compound & space group & system & theory & remark & result & experimental value \\
\hline
InGaAlAs$_3$ & Imm2 & under biaxial strain of -1.5% in the (100) plane & PET-OMAD-S (machine-learned potential) & - & energy relative to the unstrained cell 4.140 meV/atom; mean in-plane stress, positive in tension -1.842 GPa & - \\
WTiSe$_3$Te & - & two-dimensional crystal, isotropic in-plane strain of +1.5% & revPBE & doubtful & work function 5.4 eV & - \\
EuMn$_2$Fe$_2$Ge$_2$ & Pmn2$_1$ & - & PBE+U & - & volume 16 Å³/atom & - \\
Cd$_3$Se$_2$Te & P3m1 & under biaxial strain of +2% in the (0001) plane & r²SCAN & - & volume 32 Å³/atom & - \\
SrNbO$_3$ & Imma & - & PBE & - & density 5.687 g/cm³; mean distance to the nearest neighbour 2.162 Å; lattice constant a 5.733 Å; lattice constant b 8.095 Å; lattice constant c 5.751 Å; mean distance from the Nb site to its 6 nearest neighbours 2.036 Å & - \\
Mg$_2$CuO$_3$ & Immm & -0.8% [010] uniaxial strain & PBE & - & density of states within about 0.2 eV of the Fermi level 0.512 states/eV per atom; spin polarisation near the Fermi level -62.06 %; largest spin moment on one atom 0.545 μB; energy relative to the unstrained cell 0.482 meV/atom; uniaxial stress, positive in tension -1.158 GPa & - \\
ScInGa$_2$O$_6$ & R3 & (0001) plane strained biaxially by -1.5%, remaining dimensions unchanged & LDA & - & mean distance to the nearest neighbour 1.935 Å; shortest distance from O to its first shell of neighbours 1.907 Å; longest distance from O to its first shell of neighbours 2.222 Å & - \\
orthorhombic perovskite strontium tin oxide & Pnma & - & MACE-MPA-0 (machine-learned potential) & - & volume 14 Å³/atom & volume 13.13 Å³/atom (diffraction) \\
K$_2$Au$_4$CdS$_4$ & Ibam & - & PBE & - & volume 26 Å³/atom & volume 24.60 Å³/atom (diffraction) \\
Li2La2Ti3O10 & I4/mmm & - & r²SCAN & - & hole mass (harmonic mean over directions) 1.376 m_e & - \\
Fe$_2$NF & R$\bar{3}$m & - & PBEsol & - & volume 10 Å³/atom & - \\
TaCo$_2$ & Fd$\bar{3}$m & - & LDA & - & magnetic moment 0.1 μB/atom & - \\